r²SCAN+D3(BJ) run on ZrTi2SnS8 in P2, No. 3 finished: computed smallest direct gap = 0.530 eV
r2SCAN run on Gd2B3C2 in Cmmm, -0.75% uniaxial strain along [001] finished: magnetic moment = 2.06 μB per atom
AM05 run on Ru3MoN2 in P3m1, No. 156 finished: computed band gap = 0.00 eV
r2SCAN run on Sr3Cr2O8 in R-3m, No. 166, -0.75% uniaxial strain parallel to [0001] finished: lattice constant a = 5.584 Å, lattice constant c = 20.11 Å, density = 4.541 g/cm³, mean distance to the nearest neighbour = 1.881 Å, shortest distance from O to its first shell of neighbours = 1.691 Å, longest distance from O to its first shell of neighbours = 1.712 Å; vs measured: unstrained Sr3Cr2O8 (trigonal R-3m): a = 5.562, c = 20.221 Å (single crystal, earlier single-crystal diffraction)
SCAN+rVV10 run on MoVTe4 in P-3m1, +2% biaxial strain in the (0001) plane, other dimensions held finished: computed band gap = 0.00 eV
rev-vdW-DF2 run on Ge6SnTe8 in R-3, No. 148 finished: volume = 30.2 Å³ per atom
r²SCAN+SOC run on Nb3MoC4 in I4/mmm, No. 139 finished: formation energy = -0.49 eV per atom
LDA run on CePt in Cmcm, No. 63 finished: density of states within about 0.2 eV of the Fermi level = 3.221 states/eV per atom, mean Fermi velocity = 1.210 10⁵ m/s, spin polarisation near the Fermi level = 47.59 %, largest spin moment on one atom = 0.344 μB
r2SCAN run on TaRuCu4 in F-43m, No. 216 finished: Poisson's ratio (Hill average) = 0.336, longitudinal speed of sound in a polycrystal = 5.290 km/s, transverse speed of sound in a polycrystal = 2.630 km/s, elastic Debye temperature = 378.2 K
PBEsol run on Nb2Ta5 in R-3m, No. 166 finished: volume = 17.6 Å³ per atom
PBEsol run on MgBe2Zn2S5 in R3m, No. 160, R3m ordering, 10% unlike pairs finished: volume = 17.8 Å³ per atom
r2SCAN run on LaCoRhPt3 in Imma (remark: not the ground state) finished: formation energy = -0.62 eV per atom
TM run on TiCrAl6 in P4/mmm, No. 123 finished: magnetic moment = 0.22 μB per atom
rigid-ion Morse (force field) run on Ba2CaSn2O7 in I4/mmm, No. 139, under 10 GPa finished: volume = 13.9 Å³ per atom
LDA run on α-cristobalite GeO2, -0.8% uniaxial strain parallel to [110] finished: hole mass (harmonic mean over directions) = 2.279 m_e, energy relative to the unstrained cell = 0.103 meV/atom, uniaxial stress, positive in tension = -0.298 GPa
AM05 run on CoNi2Sn8 in P-1 finished: density of states within about 0.4 eV of the Fermi level = 0.491 states/eV per atom
HSE06 run on Rh4NiSi2 in R-3m, No. 166 (remark: without LO-TO splitting) finished: highest zone-center phonon = 331 cm⁻¹
vdW-DF2 run on Mg4RhPd2Ag in R-3m, No. 166 finished: density of states within about 0.2 eV of the Fermi level = 0.413 states/eV per atom
MACE-MPA-0 (machine-learned potential) run on SrCo2GeP in Fmm2, No. 42, Fmm2-type ordering finished: volume = 17.4 Å³ per atom
LDA (VWN) run on NbSeS in P-3m1, No. 164, P-3m1 ordering, 25% unlike pairs finished: density of states within about 0.4 eV of the Fermi level = 0.554 states/eV per atom
optPBE-vdW run on Ba2Pd4AuP3 in P-4m2 finished: formation energy = -0.68 eV per atom
HSE06 run on Cu2SiSe2S in Cmc2_1, No. 36 finished: formation energy = -0.46 eV per atom
GFN1-xTB (tight binding) run on Ga8P7Sb in I-42m, No. 121, -1.6% biaxial strain parallel to (001) finished: volume = 22.8 Å³ per atom
LAK run on chalcopyrite MgSiN2 in I-42d, No. 122, +1.2% biaxial strain parallel to (001) finished: computed band gap = 4.50 eV; vs measured: unstrained MgSiN2 (wurtzite-type superstructure, orthorhombic, Pna21): band gap 5.6 eV (powder, X-ray absorption and emission spectroscopy)